Calculated properties

Task: estimate the DFT-r2SCAN result for Pb$_2$(IO$_3$)(PO$_4$) (P2$_1$/c, No. 14).
Answer: average volume per atom 15.1 Å3/atom
In the lab, it shows a volume of 15.01 Å³/atom (293 K, diffraction).

Q: What does DFT-r2SCAN give for Y$_2$ReO$_5$ (I4/m, No. 87)?
A: The average volume per atom is 13.1 Å3/atom.